1. half-Heusler YNiBi, compare: mixture: DFT (PBE) volume in PBE 22.81 Å³ per atom, formation energy in PBE -0.692 eV per atom
2. GdPd2Sn (Fm-3m), compare: structure: DFT (PBE) volume in PBE 20.04 Å³ per atom, formation energy in PBE -0.825 eV per atom, largest moment on an atom in PBE 6.97 μB
3. UMo₄Ir₁₅ (R3̄m, rhombohedral), compare: mixture: DFT (PBE) volume in PBE 15.04 Å³ per atom, formation energy in PBE -0.364 eV per atom
4. KCaO₆(O₂) (I4̄c2, tetragonal), compare: mixture: DFT (PBE) volume in PBE 18.09 Å³ per atom, formation energy in PBE -0.780 eV per atom, largest moment on an atom in PBE 0.29 μB
5. MnO₂ (Fd3̄m, cubic), compare: structure: DFT (PBE) volume in PBE 11.16 Å³ per atom, formation energy in PBE -1.615 eV per atom, largest moment on an atom in PBE 2.51 μB [experiment: MnO2 (P42/mnm): volume 9.30 Å³/atom (diffraction); MnO2 (phase not stated): formation enthalpy -124.5 kcal/mol (298 K, crystalline)]
6. HfZrCo4 (F-43m), compare: unasked: DFT (PBE) volume in PBE 13.64 Å³ per atom, formation energy in PBE -0.345 eV per atom, largest moment on an atom in PBE 0.59 μB
7. V₄C₂N (P4₁22, tetragonal), compare: mixture: DFT (PBE) volume in PBE 9.97 Å³ per atom, formation energy in PBE -0.707 eV per atom
8. ordered Ta₀.₅Nb₀.₅SCl₃ (P1̄, triclinic), compare: mixture: DFT (PBE) volume in PBE 32.96 Å³ per atom, formation energy in PBE -1.234 eV per atom
9. Cs₂SrF₄ (I4/mmm, tetragonal), compare: mixture: DFT (PBE) volume in PBE 24.95 Å³ per atom, formation energy in PBE -3.184 eV per atom
10. Li2AuCl3 (R-3m), compare: mixture: DFT (PBE) volume in PBE 20.64 Å³ per atom, formation energy in PBE -1.306 eV per atom
11. η-MgZn2 (P63/mmc), compare: elements: DFT (PBE) volume in PBE 16.68 Å³ per atom, formation energy in PBE -0.141 eV per atom [experiment: volume 16.23 Å³/atom (diffraction), formation enthalpy -0.143 eV/atom (298 K, acid solution calorimetry)]
12. Ti₆Nb₇Mo₃Cu₂ (P4mm, tetragonal), compare: mixture: DFT (PBE) volume in PBE 16.61 Å³ per atom, formation energy in PBE -0.050 eV per atom
13. Hg₂TiI₆ (P1̄, triclinic), compare: mixture: DFT (PBE) volume in PBE 46.32 Å³ per atom, formation energy in PBE -0.484 eV per atom
14. tsumoite (BiTe), compare: elements: DFT (PBE) volume in PBE 36.31 Å³ per atom, formation energy in PBE -0.201 eV per atom [experiment: volume 33.94 Å³/atom (diffraction), formation enthalpy -34 kJ/mol (298 K, EMF of concentration cells)]
15. HgTi₄TaF₄ (R3m, rhombohedral), compare: mixture: DFT (PBE) volume in PBE 17.42 Å³ per atom, formation energy in PBE -1.767 eV per atom
16. CaNi₃In₂ (P6/mmm, hexagonal), compare: mixture: DFT (PBE) volume in PBE 17.97 Å³ per atom, formation energy in PBE -0.226 eV per atom
17. rock-salt SnS, compare: structure: DFT (PBE) volume in PBE 25.01 Å³ per atom, formation energy in PBE -0.413 eV per atom [experiment: volume 24.39 Å³/atom (diffraction); SnS (Pnma): formation enthalpy -100 kJ/mol (298 K)]
18. RbCu₂Br₃ (Cmcm, orthorhombic), compare: mixture: DFT (PBE) volume in PBE 30.29 Å³ per atom, formation energy in PBE -0.780 eV per atom
19. ZnTi(BO₃)₂ (R3̄, rhombohedral), compare: mixture: DFT (PBE) volume in PBE 9.43 Å³ per atom, formation energy in PBE -2.361 eV per atom
20. MnB2O4 (C2/c), compare: mixture: DFT (PBE) volume in PBE 8.63 Å³ per atom, formation energy in PBE -2.073 eV per atom, largest moment on an atom in PBE 4.12 μB
21. ordered Ge₀.₅Si₀.₅O₂ (R3, rhombohedral), compare: mixture: DFT (PBE) volume in PBE 19.68 Å³ per atom, formation energy in PBE -2.169 eV per atom
22. cubic spinel CaFe₂O₄, compare: mixture: DFT (PBE) volume in PBE 12.31 Å³ per atom, formation energy in PBE -1.665 eV per atom, largest moment on an atom in PBE 3.62 μB [experiment: CaFe2O4 (Pnma): formation enthalpy -363.37 kcal/mol (298 K)]
23. BaTiO₃ (Cmc2₁, orthorhombic), compare: structure: DFT (PBE) volume in PBE 14.12 Å³ per atom, formation energy in PBE -3.078 eV per atom [experiment: BaTiO3 (P4mm): formation enthalpy -1659.8 kJ/mol (298 K); BaTiO3 (R3m): volume 12.83 Å³/atom (diffraction)]
24. marcasite LiO2 (Pnnm), compare: mixture: DFT (PBE) volume in PBE 8.95 Å³ per atom, formation energy in PBE -0.914 eV per atom, largest moment on an atom in PBE 0.00 μB [experiment: volume 9.61 Å³/atom (diffraction)]